Computed values

[HSE06 hybrid DFT] Pb₃Sn₃SeSTe₄ in P1, no. 1, 2/2 superlattice: energy of formation = -0.40 eV/atom
[MACE-MPA-0 (machine-learned potential)] ZnAuY₂ in Pmma, no. 51: energy of formation = -0.62 eV/atom
[RPA@r²SCAN] TaNb2WGa2 in P4mm, 1 + 1 superlattice: energy of formation = -0.15 eV/atom
[MS1] BiYO₃ in P3m1, no. 156, 1/1 superlattice: energy of formation = -2.38 eV/atom
[DFT (PBEsol)] delafossite copper indium oxide in R-3m, no. 166: energy of formation = -1.19 eV/atom
[DFT (PBEsol)] RuCo₃Y₂Si₄ in P-4m2, no. 115: energy of formation = -0.90 eV/atom
[BEEF-vdW] InCuSeS in Pm, no. 6, 2/2 superlattice: energy of formation = -0.48 eV/atom
[r2SCAN meta-GGA] PdCu₂Ta in Pmmn, no. 59: energy of formation = -0.09 eV/atom
[HSE06 hybrid DFT] PbTi₂ in Cmcm, no. 63 (remark: doubtful: it includes the strain energy of another functional's geometry): energy of formation = -0.06 eV/atom
[DFT (PBEsol)] ZnAuAgGeTe₄ in P2, no. 3, 2/2 superlattice: energy of formation = -0.10 eV/atom
[HSE06 hybrid DFT] AlB2-type titanium diboride in P6/mmm, no. 191 (remark: doubtful: it includes the strain energy of another functional's geometry): energy of formation = -1.16 eV/atom; vs measured: formation enthalpy = -1.119 eV/atom
[DFT (PBEsol)] Ga₂SSe₂ in I4₁md, no. 109: energy of formation = -0.57 eV/atom
[r²SCAN+rVV10] Au₃Pt in R-3m, no. 166 (remark: doubtful: it includes the strain energy of another functional's geometry): energy of formation = 0.01 eV/atom
[DFT-LDA] RbHTe in P2₁/m, no. 11 (remark: doubtful: it includes the strain energy of another functional's geometry): energy of formation = -0.59 eV/atom
[RPA@r²SCAN] rutile tin(IV) oxide: energy of formation = -1.93 eV/atom; vs measured: formation enthalpy = -138.8 kcal/mol (rutile)
[DFT (PBEsol)] MnZrGeC in P-6m2, no. 187: energy of formation = -0.46 eV/atom